{"formula": "A15 Nb3Al", "sg": "Pm-3n, no. 223", "xc": "HSE06", "net moment [μB/atom]": 0.00}
{"formula": "La4Cu6MnS10", "sg": "P-1, no. 2", "xc": "HSE06", "remark": "in its own antiferromagnetic order", "net moment [μB/atom]": 0.00}
{"formula": "Rh2Si", "sg": "Pnma, no. 62", "xc": "optB86b-vdW", "net moment [μB/atom]": 0.00}
{"formula": "B27-TiB", "xc": "LAK", "net moment [μB/atom]": 0.00}
{"formula": "tetragonal GdC2", "xc": "PBEsol", "remark": "in its own antiferromagnetic order", "net moment [μB/atom]": 0.00}
{"formula": "CrSb2", "sg": "Pnnm, no. 58", "xc": "MS2", "remark": "in its own antiferromagnetic order", "net moment [μB/atom]": 0.00, "experimental value": "CrSb2 (I4/mcm): saturation moment per atom 0.4 μB (saturation moment)"}
{"formula": "pyrite-type NiS2", "xc": "HSEsol", "remark": "in its own antiferromagnetic order", "net moment [μB/atom]": 0.00}
{"formula": "C15 NbCo2", "xc": "revPBE+D3", "net moment [μB/atom]": 0.00}
{"formula": "Cr2O3", "sg": "R-3c, no. 167", "xc": "B3LYP", "remark": "in its own antiferromagnetic order", "net moment [μB/atom]": 0.00}
{"formula": "Heusler Rh2MnSn", "xc": "PBE+D3", "remark": "in its own antiferromagnetic order", "net moment [μB/atom]": 0.00, "experimental value": "saturation moment per atom 0.775 μB (L21, spontaneous magnetisation at 4.2 or 5 K)"}
{"formula": "Heusler Ni2VSn", "xc": "MS2", "remark": "in its own antiferromagnetic order", "net moment [μB/atom]": 0.00}
{"formula": "green phase BaSm2CuO5", "xc": "r2SCANh", "remark": "in its own antiferromagnetic order; 4f moments left out", "net moment [μB/atom]": 0.00}
{"formula": "schafarzikite (FeSb2O4)", "xc": "LAK", "remark": "in its own antiferromagnetic order", "net moment [μB/atom]": 0.00}
{"formula": "rocksalt GdAs", "xc": "PBE0", "remark": "in its own antiferromagnetic order", "net moment [μB/atom]": 0.00}
{"formula": "rocksalt NbC", "xc": "r2SCAN-L", "net moment [μB/atom]": 0.00}
{"formula": "C16 Zr2Ni", "xc": "r2SCAN+rVV10", "net moment [μB/atom]": 0.00}
{"formula": "red bronze KMo3O9", "xc": "r2SCAN", "net moment [μB/atom]": 0.00}
{"formula": "AuCu3-type YPd3", "xc": "r2SCANh", "net moment [μB/atom]": 0.00}
{"formula": "pyrophanite (MnTiO3)", "xc": "revTPSS", "remark": "in its own antiferromagnetic order", "net moment [μB/atom]": 0.00}
{"formula": "C15 HfV2", "xc": "HSE06+D3", "remark": "in its own antiferromagnetic order", "net moment [μB/atom]": 0.00}
{"formula": "inverse spinel CoGa2O4", "sg": "Imma, no. 74", "xc": "HSEsol", "remark": "in its own antiferromagnetic order", "net moment [μB/atom]": 0.00}
{"formula": "Be3Mn4Si3O12S", "sg": "P-43n, no. 218", "xc": "r2SCAN0", "remark": "in its own antiferromagnetic order", "net moment [μB/atom]": 0.00}
{"formula": "rhombohedral TiF3", "sg": "R-3c", "xc": "r2SCAN+rVV10", "net moment [μB/atom]": 0.25}
{"formula": "Cu3Mg(OH)6Cl2", "sg": "P-3m1, no. 164", "xc": "BEEF-vdW", "net moment [μB/atom]": 0.17}
{"formula": "thortveitite-type Mn2P2O7", "sg": "C2/m", "xc": "r2SCAN+D4", "remark": "in its own antiferromagnetic order", "net moment [μB/atom]": 0.00}
{"formula": "FePS3", "sg": "C2/m, no. 12", "xc": "vdW-DF-cx", "net moment [μB/atom]": 0.00}
{"formula": "cubic Cs2NaFeCl6", "xc": "vdW-DF2", "remark": "in its own antiferromagnetic order", "net moment [μB/atom]": 0.00}
{"formula": "monoclinic CuF2", "xc": "SCAN", "remark": "in its own antiferromagnetic order", "net moment [μB/atom]": 0.00}
{"formula": "VAu2", "sg": "Cmcm, no. 63", "xc": "r2SCAN+rVV10", "remark": "in its own antiferromagnetic order", "net moment [μB/atom]": 0.00}
{"formula": "Mn3O4", "sg": "I41/amd, no. 141", "xc": "r2SCAN+D4", "remark": "in its own antiferromagnetic order", "net moment [μB/atom]": 0.00, "experimental value": "saturation moment per atom 0.267 μB (in a field of 10 kOe)"}
{"formula": "θ-Fe3C", "xc": "HSEsol", "net moment [μB/atom]": 2.04, "experimental value": "saturation moment per atom 1.2 μB (cementite, 291 K, average per Fe atom at 18 C)"}
{"formula": "CaCuP2O7", "sg": "P21/c", "xc": "r2SCAN+D4", "remark": "in its own antiferromagnetic order", "net moment [μB/atom]": 0.00}